| Compound | Symmetry | Case | Theory | Remark | Result | experiment |
|---|---|---|---|---|---|---|
| TlAsP2Se6 | P21 | - | MACE-MPA-0 (machine-learned potential) | - | minimum optical phonon frequency ω_min at the Γ point (imaginary modes negative) 18.76 cm^-1 | - |
| Ga2SbNAs2 | P3m1 | - | GGA-PBEsol | - | near-Fermi-level density of states (DOS, window half-width ≈ 0.4 eV) 0.343 states/eV per atom | - |
| Sn3O4 | P21/c | (100) plane strained biaxially by -3% | HSE06 | - | theoretical direct band gap 2.603 eV | - |
| ordered Zr2Al0.5In0.5 | Cm | - | r²SCAN | - | D_calc 6.528 g/cm3; average nearest-neighbor distance ⟨dNN⟩ 2.887 Å; a-axis length 11.99 Å; lattice parameter b 9.974 Å; unit-cell edge length c 10.50 Å; β angle of the conventional unit cell 124.8 degrees | - |
| In7P3As3Sb | Imm2 | shear strain of +2.25% between the [100] and [001] directions | HSE06 | - | theoretical direct band gap 0.496 eV | - |
| Ti2NbVO8 | P2/m | under biaxial strain of +1.5% in the (001) plane, other dimensions fixed | GGA-PBEsol | - | near-Fermi-level density of states (DOS, window half-width ≈ 0.4 eV) 0.344 states/eV per atom; spin polarisation of the electronic states near the Fermi level 74.76 %; largest local spin magnetic moment μ_spin 1.573 μB; strain energy 6.150 meV atom⁻¹; average in-plane stress (σxx + σyy)/2 (tensile > 0) 6.705 GPa | - |
| rock-salt HgO | - | initial symmetry I4/mmm | HSE06 | doubtful: it includes the strain energy of another functional's geometry | ΔEf -0.08 eV atom⁻¹ | HgO (yellow, orthorhombic, Pnma): formation enthalpy = -90.83 kJ/mol (298 K) |
| TiFeCoSi | P4222 | - | GGA-PBEsol | - | near-Fermi-level density of states (DOS, window half-width ≈ 0.4 eV) 0.695 states/eV per atom; spin polarisation of the electronic states near the Fermi level 25.33 %; largest local spin magnetic moment μ_spin 0.544 μB | - |
| Mg2Zn5S5Se2 | R3m | - | SG4 | - | theoretical VBM–CBM gap 1.63 eV | - |
| Ti7Mn2 | C2/m | (001) plane strained biaxially by +1.6% | r²SCAN | - | near-Fermi-level density of states (DOS, window half-width ≈ 0.2 eV) 0.918 states/eV per atom; strain energy 6.185 meV atom⁻¹; average in-plane stress (σxx + σyy)/2 (tensile > 0) 4.093 GPa | - |
| MgPb3TeS2Se | P1 | at 1.5 GPa | HSE06 | - | electron band mass 0.26 m_e | - |
| In4AlN3As2 | Cm | - | r2SCAN+D3(BJ) | - | near-Fermi-level density of states (DOS, window half-width ≈ 0.2 eV) 0.064 states/eV per atom | - |
| ordered Ba0.5Sr0.5Ca2PAs | I4mm | - | DD-RSH-CAM | - | theoretical VBM–CBM gap 2.44 eV | - |
| Bi6Se4S2Te3 | P-1 | - | r2SCAN+D3(BJ) | - | theoretical VBM–CBM gap 1.17 eV | - |
| CuTlO2 | P-4m2 | - | BEEF-vdW | - | c13 74.61 GPa; c33 61.71 GPa; c44 2.46 GPa; νH 0.452 | - |
| SrAgAl | P-62m | keeping the SrAgIn lattice | r²SCAN | - | near-Fermi-level density of states (DOS, window half-width ≈ 0.2 eV) 0.553 states/eV per atom; c11 0.77 GPa; c12 55.99 GPa; c13 18.34 GPa; c33 75.00 GPa; c44 24.58 GPa | - |
| MgHg2STe2 | P3m1 | - | GGA-PBEsol | - | minimum optical phonon frequency ω_min at the Γ point (imaginary modes negative) 19.92 cm^-1 | - |
| TaNb6WC4 | P3m1 | (0001) plane strained biaxially by -0.5% | r2SCAN+SOC | - | near-Fermi-level density of states (DOS, window half-width ≈ 0.4 eV) 0.372 states/eV per atom | - |
| PbTl2MoWO8 | R3m | - | GAM | doubtful | electron band mass 1.07 m_e | - |
| Np3Tl | Pm-3m | - | r²SCAN | - | near-Fermi-level density of states (DOS, window half-width ≈ 0.2 eV) 1.955 states/eV per atom; mean carrier speed at the Fermi energy 1.309 10⁵ m/s; spin polarisation of the electronic states near the Fermi level 75.46 %; largest local spin magnetic moment μ_spin 4.254 μB | - |
| BaHfTa2O8 | P-3m1 | - | r²SCAN | - | K0 66 GPa | - |
| Co5Ni2Si2Ge2 | P3m1 | - | LDA | - | magnetic moment per atom 0.08 μB/atom | - |
| Hf2FeCo3 | P63/mmc | - | LDA | doubtful | volume per atom 12.6 Å³ per atom | - |
| Bi2MoO6 | Aea2 | - | r²SCAN | doubtful | orientationally averaged effective hole mass (harmonic average) 2.491 m_e | - |
| PtAgCu6 | P4/mmm | - | LDA | doubtful: it includes the strain energy of another functional's geometry | ΔEf -0.02 eV atom⁻¹ | - |
| L12 CoPt3 | - | FM configuration | GGA-PBEsol | - | magnetic moment per atom 0.71 μB/atom | Co0.25Pt0.75 (Pm-3m): saturation moment per atom = 0.7 μB |
| CdMnO3 | I4/mcm | - | r²SCAN | not the ground state | ΔEf -1.67 eV atom⁻¹ | - |
| BaSrCrNbO6 | F-43m | ↑↓↑↓ spin stacking of (111) planes | r²SCAN | - | theoretical VBM–CBM gap 2.33 eV | - |
| ordered Cd0.125Hg0.875Te | R3m | - | GGA-PBEsol | - | volume per atom 34.6 Å³ per atom | - |
| Hf3Pt2NiGe3 | P3m1 | - | r2SCAN-L | - | ΔEf -0.86 eV atom⁻¹ | - |
| ordered Sc0.25In0.25Al0.5N | Cmmm | - | MACE-MPA-0 (machine-learned potential) | - | ΔEf -0.84 eV atom⁻¹ | - |
| ordered SrMgSi0.5Ge0.5 | Ima2 | - | r²SCAN | - | near-Fermi-level density of states (DOS, window half-width ≈ 0.4 eV) 0.081 states/eV per atom; relative energy E_rel (reference: P4mm ordering) -0.037 meV atom⁻¹ | - |